r²SCAN run on CoPt3 in I4/mmm finished: net spin moment = 0.8 Bohr magnetons per atom; vs measured: Co0.25Pt0.75 (Pm-3m): saturation moment per atom = 0.61 μB
r²SCAN run on Zr3Ti2Pt3 in P63/mcm finished: net spin moment = 0.0 Bohr magnetons per atom
r2SCAN+rVV10 run on BaCeAgTe2Se in Cmcm finished: net spin moment = 0.0 Bohr magnetons per atom
r²SCAN run on HfNiB3 in Cmcm finished: net spin moment = 0.0 Bohr magnetons per atom
r2SCAN+U run on Cu3WO6 in Pa-3 finished: net spin moment = 0.0 Bohr magnetons per atom
r²SCAN run on CeFe4As12 in Im-3 finished: net spin moment = 0.0 Bohr magnetons per atom
r2SCAN+rVV10 run on Tl3MnSb2Se6 in C2/m finished: net spin moment = 0.3 Bohr magnetons per atom
r2SCAN+rVV10 run on PuO2(O2)·4H2O in C2/c finished: net spin moment = 0.1 Bohr magnetons per atom
r2SCAN+U run on Mg3FeO4 in Fmmm finished: net spin moment = 0.0 Bohr magnetons per atom
r²SCAN run on ScTi2Ni3 in P4/mmm finished: net spin moment = 0.0 Bohr magnetons per atom
r2SCAN+U+rVV10 run on Cs2MnInCl6 in R-3m finished: net spin moment = 0.0 Bohr magnetons per atom
r²SCAN run on V12AuSi3 in Pmmm finished: net spin moment = 0.0 Bohr magnetons per atom
r²SCAN run on ordered V3Sn0.25Ge0.75 in Pmmm finished: net spin moment = 0.1 Bohr magnetons per atom
r²SCAN run on FeRh6Cu in P4/mmm finished: net spin moment = 0.7 Bohr magnetons per atom
r²SCAN run on Sr4Ru6O18Cl in I23 finished: net spin moment = 0.0 Bohr magnetons per atom
r2SCAN+rVV10 run on Ba2Cu in Pnma finished: net spin moment = 0.0 Bohr magnetons per atom
r2SCAN+rVV10 run on TlAgPuCl5 in C2/c finished: net spin moment = 0.6 Bohr magnetons per atom
r²SCAN run on ZrFe2GeC in Cmcm finished: net spin moment = 0.0 Bohr magnetons per atom
r²SCAN run on ordered Na0.5Li1.5RuO3 in C2/m finished: net spin moment = 0.0 Bohr magnetons per atom
r²SCAN run on ScCoSn2 in Cmcm finished: net spin moment = 0.1 Bohr magnetons per atom
r2SCAN+U+rVV10 run on ordered Cs0.5Rb0.5FeI4 in C2/m finished: net spin moment = 0.0 Bohr magnetons per atom
r2SCAN+U run on KMnSn3O8 in Cm finished: net spin moment = 0.3 Bohr magnetons per atom
r²SCAN run on Ag3PuI2F6 in C2/m finished: net spin moment = 0.0 Bohr magnetons per atom
r2SCAN+rVV10 run on BaYbPBr in R3m finished: net spin moment = 0.0 Bohr magnetons per atom